## CrTaO₄ [Cmmm]
MACE-MPA-0 (machine-learned potential) results
mean atomic volume: 11 Å³/atom

## SnSiGe [Cm], +0.8% biaxial strain in the (100) plane
DFT-PBEsol results
computed band gap: 0.0 eV

## CdSnO₃ [C2/m], -2.4% biaxial strain in the (100) plane
DFT-PBEsol results
computed Eg (direct): 0.620 eV
experiment: unstrained CdSnO3 (Pnma): optical gap 3.0 eV (at an unstated temperature)

## HfZr₂SiO₈ [P-4m2]
PW91 results
effective mass of electrons: 0.40 mₑ

## YScGa₄Al₂N₈ [I-4m2]
PET-OMAD-S (machine-learned potential) results
remark: without LO-TO splitting
highest phonon wavenumber at q = 0 (without LO–TO splitting): 701 1/cm

## Ni₃Au [Fm-3m]
PET-OMat-S (machine-learned potential) results
formation enthalpy: 0.2 eV per atom

## ordered PdNiSi₀.₅Ge₁.₅ [Pm]
SevenNet-0 (machine-learned potential) results
mean atomic volume: 15 Å³/atom

## TaMoSe₄ [P-6m2], -0.75% biaxial strain in the (0001) plane
PBE+D3(BJ) results
computed band gap: 0.0 eV

## InSbPAs [Pmm2]
PET-OMAD-S (machine-learned potential) results
formation enthalpy: 0.0 eV per atom

## WTaCo₆ [P-6m2], at 20 GPa
LAK results
computed band gap: 0.0 eV

## PbCaHf₂O₆ [I-42m]
SCAN results
remark: doubtful: it includes the strain energy of another functional's geometry
formation enthalpy: -3.3 eV per atom

## Na2CuClBr2 [P3m1]
DFT-PBE results
direction-averaged hole mass mh (harmonic mean): 2.315 mₑ

## Mg₃CdZn₂O₆ [Cm]
DFT-PBE results
lattice parameter along the a axis: 12.16 angstrom
lattice constant b: 3.346 angstrom
c: 7.903 angstrom
ρ_calc: 4.390 g/cm^3
⟨dNN⟩: 2.009 angstrom
β (conventional cell): 104.1 degrees

## LaAgSn₂O₆ [P4/mmm], at 8 GPa
DFT-PBE results
ρ_calc: 7.405 g/cm^3

## Zn₄OSe₃ [R3m]
DFT-PBEsol results
lowest optical-branch frequency at the BZ center (negative for an imaginary mode): -43.72 1/cm

## CoTi [Pm-3m]
SCAN results
remark: not the ground state
average DOS within approximately ±0.2 eV of the Fermi level: 0.557 states/eV per atom
spin polarization near the Fermi level: 54.94 %
highest spin moment of any atom: 1.383 μB

## TiSiO₄ [R3m]
PBE+U results
mean atomic volume: 21 Å³/atom

## Co₂OS [P-6m2], at 10 GPa
DFT-PBE results
average DOS within approximately ±0.2 eV of the Fermi level: 0.567 states/eV per atom
mean Fermi velocity ⟨vF⟩: 1.936 10⁵ m/s

## Sc₂GaN₃ [P-3m1]
GW (G₀W₀@PBE) results
computed Eg (direct): 3.016 eV

## TiBiFe2O6 [R3]
DFT-HSE06 results
highest spin moment of any atom: 3.996 μB

## ordered Mg₀.₅Cd₀.₂₅Zn₀.₂₅O [Pmm2]
DFT-PBEsol results
direction-averaged hole mass mh (harmonic mean): 1.273 mₑ

## BiSbSTe₂ [R3m], +2.4% biaxial strain in the (0001) plane, other dimensions held
PBE+D3(BJ) results
effective mass of electrons: 0.20 mₑ

## Sn3Ge5 [P-43m], on the lattice of Sn3Si5
DFT-PBEsol results
⟨dNN⟩: 2.483 angstrom
average of the 4 shortest interatomic distances from the Ge site: 2.513 angstrom

## TiMoN₂ [P3m1], -1.5% biaxial strain in the (10-10) plane
DFT-PBEsol results
average DOS within approximately ±0.4 eV of the Fermi level: 0.401 states/eV per atom
strain energy Es: 10.70 meV per atom
average in-plane stress (tensile positive): -11.49 GPa

## PbSnSSe [Amm2], -2% uniaxial strain along [100]
GLLB-SC results
remark: doubtful
direction-averaged hole mass mh (harmonic mean): 0.182 mₑ

## ordered In₀.₅Al₀.₅As₀.₅Sb₀.₅ [P3m1], -2% uniaxial strain along [11-20]
DFT (LDA) results
average DOS within approximately ±0.2 eV of the Fermi level: 0.051 states/eV per atom
strain energy Es: 2.444 meV per atom
σ (uniaxial, tension positive): -1.442 GPa

## rock-salt ZrN [Fm-3m]
DFT-PBEsol results
remark: without LO-TO splitting
highest phonon wavenumber at q = 0 (without LO–TO splitting): 501 1/cm

## Co₂Ge [Pnma]
revPBE results
computed band gap: 0.0 eV
experiment: Co2Ge (hexagonal, P63/mmc): band gap 0 eV (metallic, no gap)

## In₂Al₂BN₅ [R3m], at 3 GPa
DFT-PBE results
mean atomic volume: 12 Å³/atom

## 2H-CuInO₂, +2% uniaxial strain along [0001]
PET-OMAD-S (machine-learned potential) results
strain energy Es: 4.244 meV per atom
σ (uniaxial, tension positive): 4.924 GPa

## ScIn2GaO6 [R3]
DFT-HSE06 results
computed Eg (direct): 3.886 eV

## TiZrPTe2, sheet, +2.4% uniaxial strain in its plane, at right angles to a shortest lattice vector
DFT-PBE results
average DOS within approximately ±0.2 eV of the Fermi level: 0.444 states/eV per atom
strain energy Es: 4.366 meV per atom
σ2D (uniaxial, tensile positive): 2.470 N/m